Q: What does DFT-PBE give for Rb5Cl4I [P4/mmm, #123] (1.5 GPa)?
A: The softest optical mode frequency at q = 0 (negative if unstable) is -43.78 cm^-1.

Task: estimate the DFT-PBE result for Cs6OBr4 [R-3c] (+0.8% biaxial strain in the (0001) plane).
Answer: length of lattice vector a 14.12 Å, lattice parameter c 17.55 Å, calculated density 3.727 g/cm^3, average nearest-neighbour interatomic distance 3.199 Å, minimum distance from Cs to its nearest neighbors 2.908 Å and largest Cs–ligand distance in the first coordination shell 2.908 Å

Task: estimate the DFT (LDA) result for α′-Ag3In [Pm-3m, #221] (+3% uniaxial deformation along [001]).
Answer: N(E) within ~0.2 eV of EF 0.280 states/eV per atom and Fermi-surface average of vF 12.17 10⁵ m/s

Task: estimate the DFT-PBEsol result for magnesium nickel oxide (MgNiO2) [R-3m, #166].
Answer: average volume per atom 9.1 Å³ per atom

Q: What does PBE+U give for cobalt gallium oxide (CoGa3O6) [R3, #146]?
A: The maximum local spin moment is 0.000 μ_B.

Q: What does DFT-PBEsol give for the Fe-Ni compound Fe3Ni2 [P4/mmm, #123] (under biaxial strain of +2% in the (001) plane, other dimensions fixed)?
A: The average nearest-neighbour interatomic distance is 2.491 Å, the minimum distance from Fe to its nearest neighbors is 2.491 Å and the largest Fe–ligand distance in the first coordination shell is 2.609 Å.

Q: What does DFT-r2SCAN give for Hf2ZrTiSi4 [Pm] (+1.6% biaxial strain in the (010) plane, other dimensions held)?
A: The N(E) within ~0.2 eV of EF is 0.251 states/eV per atom, the strain energy per atom is 9.333 meV atom⁻¹ and the mean in-plane stress (negative in compression) is 5.475 GPa.

Task: estimate the SevenNet-l3i5 (machine-learned potential) result for hafnium niobium oxide (Hf2NbO6) [P-3m1, #164].
Answer: formation energy -3.04 eV per atom

Task: estimate the DFT-r2SCAN result for the Ag-Au-Bi compound AgAu2Bi [F-43m, #216].
Answer: average volume per atom 20.6 Å³ per atom

Q: What does rigid-ion Morse (force field) give for cubic zirconium(IV) oxide [Fm-3m, #225]?
A: The average volume per atom is 11.0 Å³ per atom.
As measured, it has a volume of 10.99 Å³/atom (diffraction).

Task: estimate the SCAN result for lithium metaniobate [Cmcm, #63].
Answer: average volume per atom 14.1 Å³ per atom
When LiNbO3 (R3c) is measured, the volume is 10.61 Å³/atom (293 K, diffraction).

Q: What does SCAN give for Nb4AsP3 [Pmm2, #25] ((001) plane strained biaxially by +1%)?
A: The N(E) within ~0.2 eV of EF is 0.127 states/eV per atom.